DFT results

Within r2SCAN+rVV10, CaSn(OH)6 (R3) is found to have a density of 3.26 g/cc, an energy above the lowest-energy combination of other phases of 29 meV/atom and a crystal binding energy relative to isolated atoms of 4.23 eV per atom. In the lab, CaSn(OH)6 (burtite, Pn-3) shows a density of 3.28 g/cm³ (single crystal, measured specific gravity).
PbBrF (P4/nmm, no. 129) was studied in PBE0, where its calculated energy band gap equals 4.25 eV.
ZnMn₄S₅ (I-4m2, no. 119) was studied in r2SCAN+rVV10, where its total magnetic moment per atom equals 0.00 μB per atom.
Ni3ZnC (Pm-3m) was studied in r²SCAN, where its total magnetic moment per atom equals 0.00 μB per atom.
Within r²SCAN, Li₃CeAs₂ (P-3m1, no. 164) is found to have an E_form of -1.15 eV per atom.
La₅Sb₃ (P6₃/mcm, no. 193) was studied in r2SCAN+rVV10, where its density equals 6.73 g/cc, its energy above the lowest-energy combination of other phases equals 12 meV/atom, its crystal binding energy relative to isolated atoms equals 4.88 eV per atom and its density of states at the Fermi level equals 0.81 per eV per atom.
ScZrCo₂ (Fm-3m, no. 225) was studied in r²SCAN, where its largest atomic magnetic moment equals 1.30 μ_B, its μ_0M_s equals 0.22 T, its spin polarization ratio at the Fermi energy (absolute value) equals 50 % and its energy of the lowest non-ferromagnetic order relative to the ferromagnetic state equals 74 meV per magnetic atom.
Within HSEsol, Na₃Tm₅Ag₂Te₁₀ (P-3m1, no. 164) is found to have a density of 6.92 g/cc and an energy above the lowest-energy combination of other phases of 9 meV/atom.
Within r2SCAN+rVV10, RhTeCl (P3m1, no. 156) is found to have a cell volume per atom of 23.3 Å³ per atom.
Cs3Fe2Cl9 (C2/m) was studied in r2SCAN+U+rVV10, where its density equals 3.56 g/cc.
Within r²SCAN, Y3Pt2HgIn3 (P-62m) is found to have a total magnetic moment per atom of 0.00 μB per atom.
Within r²SCAN, Mn₅AlGe₂ (Cmcm, no. 63) is found to have an E_form of -0.19 eV per atom.
Within r²SCAN, Li₉Sn₂Si (P2/m, no. 10) is found to have an E_form of -0.37 eV per atom.
Zr₂SnGeTe₂ (I4/mmm, no. 139) was studied in r²SCAN, where its E_form equals -0.78 eV per atom.
Within GGA-PBE, Hf₃W₂Co₃B (P6₃/mcm, no. 193) is found to have a cell volume per atom of 14.9 Å³ per atom.
Within HSE, Al₃BC (P6₃/mmc, no. 194) is found to have a calculated minimum vertical gap between the valence and conduction bands of 2.34 eV.
Mg₂NbN₃ (C2/m, no. 12) was studied in HSE, where its calculated minimum vertical gap between the valence and conduction bands equals 2.17 eV.
TiNb₂O₃ (P4/mmm, no. 123) was studied in r²SCAN, where its total magnetic moment per atom equals 0.00 μB per atom.
Within GGA-PBE, Ti₂Ga (I4/mcm, no. 140) is found to have a total magnetic moment per atom of 0.00 μB per atom.
BaNdMn2O6 (P4/mmm) was studied in GGA-PBE (remark: 4f moments left out), where its largest atomic magnetic moment equals 2.74 μ_B, its μ_0M_s equals 0.00 T, its spin polarization ratio at the Fermi energy (absolute value) equals 0.0 % and its energy of the lowest non-ferromagnetic order relative to the ferromagnetic state equals -10 meV per magnetic atom.
Within r2SCANh, CuIrS₃ (Cmc2₁, no. 36) is found to have a calculated minimum vertical gap between the valence and conduction bands of 1.63 eV and a density of 7.27 g/cc.
Within r²SCAN, BaPaNbO6 (P-6c2) is found to have an E_form of -3.41 eV per atom.
Within HSEsol, RbAg2As (I41/amd) is found to have a cell volume per atom of 32.6 Å³ per atom.
scheelite LiLuF₄ was studied in GGA-PBEsol, where its total magnetic moment per atom equals 0.00 μB per atom.
Within GGA-PBE, Mg3SbN (Pm-3m) is found to have a bulk elastic modulus of 78 GPa.
Na₄AgAuP₂ (C2/m, no. 12) was studied in HSEsol, where its calculated minimum vertical gap between the valence and conduction bands equals 0.98 eV, its calculated band gap with SOC equals 0.86 eV, its density equals 4.52 g/cc and its energy above the lowest-energy combination of other phases equals -5 meV/atom.
BaMgPt (Pnma) was studied in GGA-PBE, where its E_form equals -0.68 eV per atom.
Within r²SCAN, Mn₆ZnSiC₂ (Fm-3m, no. 225) is found to have a density of 6.05 g/cc, a crystal binding energy relative to isolated atoms of 4.18 eV per atom and a density of states at the Fermi level of 0.422 per eV per atom.
Within r2SCAN+rVV10, Tl₂SiAs₂ (Ibam, no. 72) is found to have a total magnetic moment per atom of 0.00 μB per atom.
Within GGA-PBE, CaBe₂Ge₂ (P4/nmm, no. 129) is found to have a cell volume per atom of 16.0 Å³ per atom. As measured, it has a volume of 16.03 Å³/atom (diffraction).
CdCr2O5 (P-1) was studied in GGA-PBE, where its cell volume per atom equals 11.9 Å³ per atom.
NiPtO₂(OH)₂ (Fdd2, no. 43) was studied in r2SCAN+U, where its cell volume per atom equals 8.3 Å³ per atom.